DFT-LDA predicts that antimony replacing tin in hexagonal Ti6BSn2 (space group P-62m) (substituted fraction x = 1/6) (remark: doubtful: it includes the strain energy of another functional's geometry) has a substitutional energy of -0.72 eV.

WC gives a (110) film of NiFe (about 10 Å thick, with Al for the outermost Fe) a density of electronic states g(E) within roughly 0.2 eV on either side of the Fermi level of 0.721 states/eV per atom and a largest single-site spin moment (m_max) of 2.529 μB.

PBE0@PBE predicts that tetragonal lithium fluoride LiF (space group I4/mmm) (biaxially strained by +0.5% in the (001) plane) has a calculated largest spacing between adjacent energy levels near the Fermi level of 11.81 eV and a calculated gap between the highest occupied and lowest unoccupied levels of 11.81 eV. Measurements on unstrained LiF (Fm-3m) find a band gap of 14.2 eV (bulk).

r²SCAN predicts that Al has a density of electronic states g(E) within roughly 0.4 eV on either side of the Fermi level of 0.382 states/eV per atom, a direction-averaged ωp of 12.34 eV and an orientation-averaged ρλ product of 5.380 10⁻¹⁶ Ω m². When it is measured, the plasma energy is 15.1 eV (Drude plasma energy) and the product of resistivity and mean free path is 7.6 10⁻¹⁶ Ω m² (single crystal, by Fuchs' model, residual resistivity against thickness).

r2SCAN+rVV10 gives orthorhombic tantalum niobium carbide Ta6NbC7 (space group Immm) a density of electronic states g(E) within roughly 0.4 eV on either side of the Fermi level of 0.307 states/eV per atom.

PET-OMAD-S (machine-learned potential) predicts that the (100) surface of Mg2Cd2HgTeSe4 (space group C2) (14.5 Å film) (remark: doubtful: the cells may differ in a second way, such as a distortion that only some of them made, so their differences needn't come from the stated change) has an E_surf of 0.63 J m-2.

PET-OMAD-S (machine-learned potential) predicts that cadmium on a lattice site (site 2 of 2) in 4H-Ag (substituted fraction x = 1/36) has a substitutional energy of -0.25 eV.

PET-OMat-S (machine-learned potential) predicts that Y2Sc2AlInN6 (space group Cm) has a speed of sound (shear waves, polycrystal) of 4.360 km s⁻¹ and a Debye characteristic temperature from elastic data of 619.5 K.

GGA-PBEsol gives rhombohedral Tl4C2TeS (space group R3m) an average volume per atom of 24.6 A^3/atom.

SCAN predicts that a neutral C interstitial in CoSi2 (space group I4/mmm) (under -1.2% of biaxial strain in the (001) plane, 24-atom cell) has a density of electronic states g(E) within roughly 0.4 eV on either side of the Fermi level of 0.200 states/eV per atom.

PBEsol+D3(BJ) predicts that phosphorus replacing arsenic in orthorhombic GaIn2AsSb2 (space group Pmn21) (substituted fraction x = 1/4) (remark: doubtful: it includes the strain energy of another functional's geometry) has a substitutional energy of 0.07 eV.

PBE+D3(BJ) gives a neutral oxygen vacancy (site 3 of 3) in theta-Al2O3 (30-atom simulation cell, O-rich chemical potentials) (remark: doubtful: it includes the strain energy of another functional's geometry) an energy of formation of 6.83 eV.

PBE+D3 predicts that a (100)-oriented orthorhombic AlB2N2P surface (space group Imm2) (t_film = 6.7 Å) (remark: doubtful: the gap is so narrow that the bands may be crossed or inverted) has a calculated Eg (direct) of 0.156 eV.

DFT-LDA predicts that a (110)-oriented rock-salt LaTe surface (space group Fm-3m) (t_film = 9.0 Å) (remark: doubtful: it includes the strain energy of another functional's geometry) has an E_surf of 0.86 J m-2.

GGA-PBE predicts that a nanosheet of ZrHf3Se5S3 has a ΔHf of -1.44 eV atom⁻¹.

GGA-PBEsol gives the (100) surface of TiNiGe2 (space group Pmn21) (5.8 Å film) a work function of 4.52 eV.

optB88-vdW gives a (010)-oriented orthorhombic MgSiN2 surface (space group Pna21) (t_film = 6.5 Å) a calculated Eg (direct) of 3.053 eV. Experimentally, MgSiN2 (Pna21) has a smallest direct gap of 6.35 eV (film, optical transmittance).

vdW-DF-cx gives a (11-20)-oriented trigonal strontium bismuth oxide SrBi2O6 surface (space group P-31m) (t_film = 11.1 Å) an ionization energy of 7.00 eV.

MACE-MPA-0 (machine-learned potential) predicts that the neutral scandium self-interstitial in hexagonal AlScCO (space group P63mc) (32-atom supercell, referenced to the pure elements) has an energy of formation of 3.49 eV.

optB88-vdW predicts that the neutral vacancy (site 1 of 2) in 2H graphite (C) (36 atoms per supercell) (remark: doubtful: the moment doesn't fit the electron count, so bands are partly filled on this k-mesh) has a net μ_spin per cell of 0.752 μB and a largest single-site spin moment (m_max) of 0.199 μB.

GGA-PBE gives a sheet of WMoTe4 (space group Pmn21) (2 layers) a work function of 4.31 eV.

GGA-PBEsol gives a neutral phosphorus vacancy in orthorhombic gold lead phosphide Au2PbP2 (space group Cmcm) (30 atoms per supercell) a mean outward displacement of first-shell atoms from the defect site of -0.007 Å and a greatest distance moved by any host atom of 1.624 Å.

GGA-PBE predicts that tetragonal PVO4 (space group I-4) (remark: doubtful) has a direction-averaged hole mass mh (harmonic mean) of 7.093 m0.

LAK predicts that rhombohedral NbTaLiNaS6 (space group R3) has a direction-averaged hole mass mh (harmonic mean) of 1.097 m0.